Within PBEsol, ordered In₀.₆Al₀.₄Sb (#160) is found to have a volume per atom of 32.4 A^3/atom.
Within PBEsol, Co₄VTi₃ (#123) is found to have a volume per atom of 12.5 A^3/atom.
WNbHf₂C₄ (#12) was studied in PBEsol, where its volume per atom equals 11.3 A^3/atom.
Within r2SCAN, Zn₃Au₄Mn₂ (#12) is found to have a volume per atom of 15.9 A^3/atom.
Within PBEsol, GaLi₃H₆ (#12) is found to have a volume per atom of 8.3 A^3/atom.
In₂CuCoNi₂ (#156) was studied in MACE-MPA-0 (machine-learned potential), where its volume per atom equals 14.2 A^3/atom.
AuCl3 (P21/c) (at 8 GPa) was studied in rev-vdW-DF2, where its volume per atom equals 20.1 A^3/atom. Experiment gives AuCl3 (P21/c) at ambient pressure a volume of 26.81 Å³/atom (diffraction).
AgPt₆Sc (#123) was studied in MACE-MPA-0 (machine-learned potential), where its volume per atom equals 16.1 A^3/atom.